DFT results

Cs2RuClBr5 in I4mm, tetragonal; HSE06 hybrid DFT; volume: 36 Å³ per atom
Cu2ZnSiS4 in Pc, +1.2% biaxial strain in the (100) plane; r2SCAN meta-GGA; volume: 18 Å³ per atom [measured: unstrained Cu2ZnSiS4 (Pmn21): volume 18.26 Å³/atom (296 K, diffraction)]
Pt8Cu in I4/mmm, tetragonal; GGA-PBEsol; volume: 15 Å³ per atom
Ga7P3As3Sb in R3m, rhombohedral; r2SCAN meta-GGA; volume: 22 Å³ per atom
Zn2Cd3S3Te2 in C2, monoclinic; Stillinger-Weber (force field); volume: 26 Å³ per atom
KRb2Cu3AsP in R3m; r²SCAN+D3(BJ)-ATM; volume: 25 Å³ per atom
gamma-InSe in R3m, at 1.5 GPa; HSE06+D3(BJ); volume: 27 Å³ per atom
ScIn2N3 in Cmc21; PET-OMAD-S+D3(BJ) (machine-learned potential); volume: 15 Å³ per atom
ZnGePAs in R3m, rhombohedral, at p = 2 GPa; HISS; volume: 21 Å³ per atom
Ge2Si in I41/amd, tetragonal; r2SCAN meta-GGA; volume: 22 Å³ per atom
In3BP4 in Amm2, orthorhombic; r2SCAN meta-GGA; volume: 22 Å³ per atom
CdIn4Bi4S in R3m, rhombohedral; PET-OMAD-S (machine-learned potential); volume: 35 Å³ per atom
ZrMnAu4 in C2/m; GGA-PBEsol; volume: 17 Å³ per atom
Mg2YAs2 in P-3m1; BLYP; volume: 24 Å³ per atom
SNF in P-421c, at 4 GPa; vdW-DF3-opt1; volume: 12 Å³ per atom
MgZnO2 in P-3m1, trigonal; GGA-PBEsol; volume: 10 Å³ per atom